As measured, unstrained BaS (NaCl type, Fm-3m) has a smallest direct gap of 3.94 eV (single crystal, 2 K, direct gap at X point). QSGW gives rocksalt BaS (+0.8% biaxial strain in the (111) plane) a theoretical lowest direct bandgap of 4.269 eV.
hybrid DFT (HSE06) predicts that SrPtF6 (Fm-3m) (+1.5% biaxial strain in the (001) plane) has a theoretical lowest direct bandgap of 4.848 eV, a strain energy E_s of 2.962 meV per atom and a mean in-plane stress (negative in compression) of 1.848 GPa.
r2SCAN+D3(BJ) gives CO2 (Pnma) (at 1 GPa) a theoretical lowest direct bandgap of 7.419 eV.
Experimentally, unstrained AgGaS2 (I-42d) has a band gap of 2.6 eV. HISS predicts that AgGaS2 (P3m1) (+1.5% uniaxial strain along [11-20]) has a theoretical lowest direct bandgap of 2.299 eV and an orientationally averaged effective hole mass (harmonic average) of 0.534 mₑ.
HSE06+D3(BJ) gives Pt5PdS12 (C2/m) (+0.8% uniaxial strain along [100]) a theoretical lowest direct bandgap of 1.335 eV and an orientationally averaged effective hole mass (harmonic average) of 1.222 mₑ.
SCAN+rVV10 predicts that Cu4CdHgCl8 (Amm2) has a theoretical lowest direct bandgap of 0.449 eV.
DFT (LDA) predicts that CuNbN2 (R-3m) (remark: doubtful: the gap is so narrow that the bands may be crossed or inverted) has a theoretical lowest direct bandgap of 0.626 eV.
Measurements on Ca3Ti2O7 (Cmc21) at ambient pressure find a band gap of 3.94 eV (single crystal, 300 K, optical absorption). DFT (r2SCAN) predicts that Ruddlesden-Popper Ca3Ti2O7 (at 20 GPa) has a theoretical lowest direct bandgap of 3.123 eV.
GW (G0W0@r2SCAN) predicts that Cd6S5Te (R3) has a theoretical lowest direct bandgap of 1.892 eV.
hybrid DFT (HSE06) gives NaCaIrH6 (P4/nmm) (-0.8% biaxial strain in the (001) plane) a theoretical lowest direct bandgap of 4.811 eV, a strain energy E_s of 0.808 meV per atom and a mean in-plane stress (negative in compression) of -0.794 GPa.
GW (G0W0@r2SCAN) predicts that monoclinic AgCNS (+2.25% shear strain between [100] and [010]) has a theoretical lowest direct bandgap of 4.084 eV.
DD-RSH-CAM gives Ca2TiO4 (P4122) (+1.5% uniaxial strain along [001]) a theoretical lowest direct bandgap of 6.545 eV.
r2SCANh predicts that SiHBr3 (P63) (at 8 GPa) has a theoretical lowest direct bandgap of 5.210 eV.
Hartree-Fock predicts that Nb2MoO8 (Cmm2) (-1.2% uniaxial strain along [010]) has a theoretical lowest direct bandgap of 11.02 eV.
WC predicts that MgCdSe2 (P3m1) has a theoretical lowest direct bandgap of 1.264 eV.
optB88-vdW gives W3MoSe4Te4 (Cm) (+1% uniaxial strain along [100]) a theoretical lowest direct bandgap of 1.076 eV.
DFT (r2SCAN) gives Ag2Bi2ZrO4Se2 (I4/mmm) (+1.5% biaxial strain in the (001) plane, other dimensions held) a theoretical lowest direct bandgap of 1.202 eV.
HSE06+D3(BJ) predicts that La2OS2 (P4/nmm) has a theoretical lowest direct bandgap of 0.670 eV and an orientationally averaged effective hole mass (harmonic average) of 1.084 mₑ.
When Cd0.5Zn0.5S0.5Se0.5 (wurtzite, P63mc) is measured, the band gap is 2.43 eV (film, 300 K, optical transmission). DFT (PBEsol) predicts that CdZnSSe (R3m) (+1.12% shear strain between [1-100] and [0001]) has a theoretical lowest direct bandgap of 0.705 eV.
DFT (LDA) gives Na4Y2ScInS8 (C2/m) (+3% biaxial strain in the (100) plane) a theoretical lowest direct bandgap of 0.904 eV.
TASK gives BaLa2O4 (Cmcm) a theoretical lowest direct bandgap of 4.133 eV.
rSCAN gives NaGaCr2O8 (C2/m) a theoretical lowest direct bandgap of 2.512 eV.
r2SCANh predicts that SnPbGe4Si10 (Amm2) (+1.5% biaxial strain in the (010) plane, other dimensions held) has a theoretical lowest direct bandgap of 1.014 eV.
SCAN0 predicts that AuRhO2 (R-3m) (+5.4% shear strain between [1-100] and [0001]) (remark: doubtful) has a theoretical lowest direct bandgap of 3.437 eV.